| Formula | Symmetry | System | Theory | Remark | Formation energy [eV atom⁻¹] | experiment |
|---|---|---|---|---|---|---|
| MnP | Pnma | - | WC | doubtful: it includes the strain energy of another functional's geometry | -0.73 | formation enthalpy = -103.9 kJ/mol (powder) |
| Ag2Cu2NiPdSn2 | Pm | superlattice, 1/1 stacking | GGA-PBEsol | - | -0.08 | - |
| AlGaCO | R3m | 1 + 1 superlattice | MACE-MPA-0 (machine-learned potential) | - | -0.96 | - |
| Zn2PI | P3m1 | - | PBE+D3(BJ) | - | -0.35 | - |
| In2AlGaSb4 | Pm | 2 + 2 superlattice | SCAN | doubtful: it includes the strain energy of another functional's geometry | -0.16 | - |
| CHf3N | R32 | - | MACE-MPA-0 (machine-learned potential) | - | -1.16 | - |
| ordered NiSi0.25Ge0.75 | Pm | - | GGA-PBE | - | -0.35 | - |
| PdAuSn4Bi4 | P2221 | 2 + 2 superlattice | GGA-PBE | doubtful: it includes the strain energy of another functional's geometry | -0.09 | - |
| NbMoSe2S2 | Pm | 2 + 2 superlattice | PBE+D3(BJ) | - | -0.92 | - |
| AlGaIn2N6Sc2 | Pmm2 | superlattice, 1/1 stacking | WC | doubtful: it includes the strain energy of another functional's geometry | -0.99 | - |
| ScVSiGe | P21 | 2 + 2 superlattice | GGA-PBE | - | -0.52 | - |
| C3HfSi2 | P6_3mc | - | SCAN | - | -0.18 | - |
| ordered Cd0.25Zn0.75Se0.5Te0.5 | P3m1 | - | optB86b-vdW | - | -0.46 | - |
| NbO6Sr2Ti | P4/mmm | - | SevenNet-0 (machine-learned potential) | - | -2.99 | - |
| CeCuSn | P63/mmc | - | SevenNet-0 (machine-learned potential) | - | -0.48 | - |
| BiNi2Sn | P-6m2 | superlattice, 1/1 stacking | optB88-vdW | doubtful: it includes the strain energy of another functional's geometry | -0.13 | - |